First-principles data

According to DFT-HSE06, Sc$_2$InN (001) (space group Cmcm, No. 63) (4.5 Å thick) has a density of states within about 0.2 eV of the Fermi energy of 0.360 states/eV per atom.
At the DFT-HSE06 level, the (11-20) surface of ZrAuGa (space group P-6m2) (4.3 Å film) shows a density of states within about 0.2 eV of the Fermi energy of 0.832 states/eV per atom.
According to DFT-PBEsol, the (110) surface of Sc3TiIr4 (space group P4/mmm) (6.6 Å film) has an electron work function of 4.31 eV.
At the RS-DDH level, La substituting for V in zircon-type ScVO4 (space group I41/amd) (25% La) shows a calculated widest band gap in the vicinity of the Fermi level of 3.171 eV, a calculated highest occupied to lowest unoccupied eigenvalue gap of 3.171 eV, a net magnetic moment of the simulation cell (spin only) of 2 Bohr magnetons and a largest local spin magnetic moment μ$_{spin}$ of 0.869 Bohr magnetons. When undoped ScVO4 (I41/amd) is measured, the optical gap is 3.49 eV (77 K, lowest band of the luminescence excitation spectrum).
According to DFT-PBEsol, the (100) surface of PuSbTe (space group P4/nmm) (6.4 Å film) has a density of states within about 0.2 eV of the Fermi energy of 3.181 states/eV per atom, a spin polarisation of the electronic states near the Fermi level of 80.26 % and a largest local spin magnetic moment μ$_{spin}$ of 4.959 Bohr magnetons.
According to optB88-vdW, Hf substituting for Sc in ScZrRuIn (space group P4mm) (1 in 8) (remark: doubtful: it includes the strain energy of another functional's geometry) has an energy of substitution of 0.51 eV.
At the DFT-r2SCAN level, a neutral Se monovacancy (V$_{\mathrm{Se}}$) in a sheet of Ta$_5$Se$_2$ (in the selenium-rich limit, using a cell of 28 atoms) shows an E$_f$ of 2.53 eV.
At the DFT-PBEsol level, Ag at the Pt position (Ag$_{\mathrm{Pt}}$) (site 3 of 5) in Pt$_{12}$Ni$_3$Cu (space group P4/mmm, No. 123) (8.33% Ag doping) shows an a-axis lattice constant of 3.838 Å, a lattice parameter c of 15.33 Å, a ⟨d$_{NN}$⟩ (dopant site, 12-fold coordination) of 2.727 Å and a volume change per atom of 0.594 %.
According to DFT-r2SCAN, a neutral La monovacancy (V$_{\mathrm{La}}$) in CaLa$_6$Te$_8$ (space group I4/mmm, No. 139) (30-atom supercell) (remark: doubtful) has a density of states within about 0.4 eV of the Fermi energy of 0.329 states/eV per atom.
At the DFT-HSE06 level, Co at the Ni position (Co$_{\mathrm{Ni}}$) in Ru$_2$NiCuAl$_4$ (space group Cm, No. 8) (substitution level 1/4) (remark: doubtful: it includes the strain energy of another functional's geometry) shows an energy of substitution of 0.70 eV.
At the DFT-r2SCAN level, a neutral Pt monovacancy (V$_{\mathrm{Pt}}$) in PtPd$_4$Cu$_3$ (space group Pmma, No. 51) (32-atom supercell) shows an average outward movement of the atoms coordinating the defect site of -0.043 Å and a max. displacement of host atoms of 0.113 Å.
According to optB86b-vdW, the (11-20) surface of Ru3Ni (space group P-6m2) (4.0 Å film) (remark: doubtful: it includes the strain energy of another functional's geometry) has a surface energy of 3.35 J/m^2.
At the DFT-HSE06 level, the (11-20) surface of Pb3Sn2Se4Te (space group R3m) (4.3 Å film) shows an E$_{vac}$ − E$_{CBM}$ of 3.23 eV.
At the BEEF-vdW level, NaCuBrI (11$\bar{2}$0) (space group P3m1, No. 156) (8.7 Å thick) shows an ionisation energy of 4.97 eV.
At the N12 level, MgH$_4$O$_2$Br$_2$ (space group C2/m, No. 12) shows a calculated widest band gap in the vicinity of the Fermi level of 4.721 eV and a calculated highest occupied to lowest unoccupied eigenvalue gap of 4.721 eV.
At the DFT-PBEsol level, Zr$_2$ZnN (11$\bar{2}$0) (space group R$\bar{3}$m, No. 166) (6.5 Å thick) shows a density of states within about 0.2 eV of the Fermi energy of 0.748 states/eV per atom.